DFT results

high-pressure rhombohedral KO3Cl, same cell size and shape as KO3Br
functional: HSE06@PBE
calculated minimum direct band gap: 6.840 eV
measured: unstrained KO3Cl (P21/m): band gap 8.0 eV (reflection and photoemission yield spectra)

ordered Hf0.5Zr0.25Ti0.25O2 [C222, orthorhombic], (001) plane strained biaxially by +1.5%
functional: PBEsol
calculated minimum direct band gap: 3.033 eV

Ta3Zr2C5 [I4/mmm]
functional: r2SCAN
average DOS within approximately ±0.2 eV of the Fermi level: 0.282 states/eV per atom

AuAgO [F-43m, cubic]
functional: rSCAN
average DOS within approximately ±0.2 eV of the Fermi level: 0.766 states/eV per atom
mean magnitude of the group velocity on the Fermi surface: 1.411 10⁵ m/s

TaMoSe4 [P-6m2], +2.4% biaxial strain in the (0001) plane, other dimensions held
functional: rev-vdW-DF2
calculated bandgap energy: 0.00 eV

SnSi3C4 [P3m1]
functional: GFN1-xTB (tight binding)
atomic volume: 11.7 Å3/atom

GaAl2N3 [P3m1]
functional: LDA
remark: doubtful: it includes the strain energy of another functional's geometry
ΔHf: -1.61 eV/atom

KMnH3 [Pm-3m, cubic], AFM, alternating (110) planes
functional: PBE
remark: doubtful: it includes the strain energy of another functional's geometry
energy referenced to the solution from a ferromagnetic initial guess: -53.29 meV per Mn atom

MgCuO2 [P-6m2], +2% biaxial strain in the (0001) plane
functional: r2SCAN
a: 3.575 angstrom
c-axis lattice parameter: 4.019 angstrom
density: 4.473 g/cm3
strain component in the direction normal to (0001): -1.239 %

ordered CdSe0.5S0.5 [Ima2, orthorhombic]
functional: SevenNet-0 (machine-learned potential)
ΔHf: -0.63 eV/atom

YScInN3 [Imm2, orthorhombic]
functional: r2SCAN
density: 6.205 g/cm3
average nearest-neighbor distance ⟨dNN⟩: 2.303 angstrom
a: 3.327 angstrom
unit-cell parameter b: 4.728 angstrom
c-axis lattice parameter: 9.892 angstrom
⟨dNN⟩ (In site, 6-fold coordination): 2.369 angstrom

VMoC2 [P4/mmm, tetragonal], (110) plane strained biaxially by +2.25%
functional: PBE
strain component in the direction normal to (110): -0.983 %